W3MoO12 (space group Pmm2) / PBE0 / calculated band-gap energy: 2.18 eV
KGaSe2 (space group I-42d) / r2SCAN / calculated band-gap energy: 2.30 eV
polar orthorhombic zirconium dioxide, +1.6% axial strain along [001] at fixed cross-section / r2SCAN0 / calculated band-gap energy: 6.54 eV; vs experimental value: unstrained ZrO2 (phase not stated): band gap = 5.8 eV (indirect)
GeWO5 (space group I4mm), on the lattice of SnWO5 / r2SCAN / calculated band-gap energy: 1.07 eV
Au7In3 (space group C2) / PBEsol / calculated band-gap energy: 0.00 eV
MnGeTe2 (space group Pmmm) / PBEsol / calculated band-gap energy: 0.18 eV
KNbO3 (potassium niobium oxide) (space group Pm-3m) / GW (G0W0@PBE) / calculated band-gap energy: 2.39 eV
ScBi2GaO6 (space group R3), in the ScBi2AlO6 lattice / PBEsol / calculated band-gap energy: 2.98 eV
Sr6N2BiAs (space group Fm-3m), on the lattice of Sr6N2BiSb / HSE06@PBE / calculated band-gap energy: 1.20 eV
Ba2ZrTiO6 (space group P4/mmm) / HSEsol / calculated band-gap energy: 3.75 eV; vs experimental value: Ba2ZrTiO6 (alloy, Pm-3m): band gap = 3.3 eV (diffuse reflectance)
ZrV5CN5 (space group P3m1), +1% biaxial strain in the (0001) plane / AM05 / calculated band-gap energy: 0.00 eV
YInGeSiO7 (space group P1) / HSE06@PBE / calculated band-gap energy: 4.83 eV
Ga2Al3BN6 (space group P3m1) / HSE06 / calculated band-gap energy: 4.02 eV
Ti2MnOs (space group Fm-3m), at 4.5 GPa / PBEsol / calculated band-gap energy: 0.00 eV
Hf2Zr2Se4Te3S, sheet, -2% uniaxial strain along a shortest lattice vector / PBEsol / calculated band-gap energy: 0.00 eV
LaAl3C3 (space group P63/mmc) / PBE / calculated band-gap energy: 0.00 eV
In2SeS (space group P21/m) / PBE+D3(BJ) / calculated band-gap energy: 0.68 eV
Sr2HfSnO6 (space group I4/m), +1.5% biaxial strain in the (001) plane / HSE06@PBE / calculated band-gap energy: 5.74 eV
TaCoAl (space group Cmmm), under 1.5 GPa / PBEsol / calculated band-gap energy: 0.00 eV
Au6SnSb (space group Pmm2) / r2SCAN / calculated band-gap energy: 0.00 eV
InAl5P6 (space group Pmm2) / PBE / calculated band-gap energy: 1.41 eV
CdHgS2 (space group P-4m2), -1% axial strain in the [110] direction / PBE0@PBE / calculated band-gap energy: 1.85 eV
WMoSe4, two-dimensional crystal, in-plane strain: +1%, biaxial / revTPSS / calculated band-gap energy: 1.38 eV
Pb2HfTiO6 (space group I4mm), +2% biaxial strain in the (100) plane / r2SCAN / calculated band-gap energy: 2.55 eV
Pb2BiNbO6 (space group P4/mmm), in the Ba2BiNbO6 lattice / PBEsol / calculated band-gap energy: 0.00 eV
CrTiNbN3 (space group P-3m1), ordered P-3m1 structure with 33% unlike-atom pairs / TPSS / calculated band-gap energy: 0.00 eV
TiTaWSi6 (space group P2), +3% axial strain along [001] at fixed cross-section / SCAN / calculated band-gap energy: 0.00 eV
W2Mo2Se7Te (space group Pm) / PBE+D3(BJ) / calculated band-gap energy: 0.70 eV
GeBiSbTe4, two-dimensional crystal, in-plane strain: +2%, biaxial / WC / calculated band-gap energy: 0.20 eV
AgAlS2 (space group P3m1), +2% uniaxial strain along [1-100], other dimensions held / r2SCAN / calculated band-gap energy: 2.29 eV; vs experimental value: AgAlS2 (I-42d): band gap = 3.19 eV (the energy of the direct band-edge exciton, at 300 K, by thermoreflectance spectroscopy, on a single crystal)
CdHgZn2S4 (space group P3m1), biaxially strained by +2% in the (0001) plane / PBE / calculated band-gap energy: 0.73 eV
LuVS4 (space group I41/amd), -3% uniaxial strain along [110] / HSE06 / calculated band-gap energy: 1.37 eV